DFT results

crystal & space group & system & method & remark & result & experiment \\
\hline
MgSn4ZnO6 (magnesium tin zinc oxide) & No. 8 & two-dimensional structure, 2-layer & r2SCAN+D3(BJ) & - & calculated band-gap energy 1.6 eV & - \\
monoclinic wolframite-type CuWO4 & P2/c & - & HSE06 & not the ground state & lattice constant a 4.731 Å; cell length b 5.507 Å; length of lattice vector c 5.086 Å; density 7.845 g/cc; nearest-neighbor distance averaged over all atoms 1.851 Å; conventional unit cell angle β 95.86 degrees & CuWO4 (P-1): density = 7.5 g/cm³ (298 K) \\
rhombohedral Bi2Se3 & No. 166 & Ti substitutional on Bi (TiBi), on 1 of 14 sublattice sites & RS-DDH & - & total spin moment per cell 1 Bohr magnetons & - \\
Ru-Rh-Pt compound Ru3RhPt2 & No. 156 & (11-20)-oriented surface, thickness t = 5.4 Å & r2SCAN & - & density of electronic states g(E) within roughly 0.2 eV on either side of the Fermi level 1.538 states/eV per atom & - \\
Rh-Ni compound Rh3Ni & No. 47 & - & r2SCAN & - & lowest q = 0 optical phonon frequency ν_opt (minus sign if imaginary) 125.3 1/cm & - \\
Hf2InC (hafnium indium carbide) & No. 160 & (11-20)-oriented surface, thickness t = 4.9 Å & SevenNet-0 (machine-learned potential) & - & specific surface energy 1.8 J/m^2 & - \\
Pt2S2SeTe & No. 8 & - & LDA & - & density of electronic states g(E) within roughly 0.4 eV on either side of the Fermi level 0.243 states/eV per atom & - \\
rhombohedral BiI3 & No. 148 & - & r2SCAN+D3(BJ) & - & V/N 44 Å^3/atom & volume = 42.23 Å³/atom (diffraction) \\
zinc-blende GaN & No. 216 & B substitutional on Ga (BGa), on 1 of 16 sublattice sites & DD-r2SCANH & - & calculated largest spacing between adjacent energy levels near the Fermi level 3.674 eV; calculated HOMO-LUMO gap 3.674 eV & undoped GaN (zincblende, F-43m): band gap = 3.23 eV (direct, modulated photoreflectance) \\
ordered ZnS0.25Te0.75(100) surface & No. 121 & thickness t = 5.9 Å & r2SCAN & - & specific surface energy 0.3 J/m^2 & - \\
CsSnFBr2 & P21/m & (010) surface, 10.9 Å film & HSE06 & - & ionisation energy 5.5 eV & - \\
Sc-Ir-Ga compound ScIrGa & No. 62 & (001)-oriented surface, thickness t = 15.0 Å & r2SCAN & - & specific surface energy 2.0 J/m^2 & - \\
Hf2Sn & I4/mmm & - & PBEsol & - & lowest q = 0 optical phonon frequency ν_opt (minus sign if imaginary) 145.7 1/cm & - \\
TiRhAs & F-43m & (110) surface, 8.2 Å film & r2SCAN & - & specific surface energy 1.8 J/m^2 & - \\
RbZnI3 (rubidium zinc iodide) & No. 12 & - & PBEsol & - & K_0 9 GPa & - \\
CaAg2GeS4 & I222 & (100) surface, 6.8 Å film & r2SCAN & - & nearest-neighbor distance averaged over all atoms 2.386 Å; slab thickness d between the centres of the outermost atoms 5.963 Å; min. internuclear distance 2.217 Å & - \\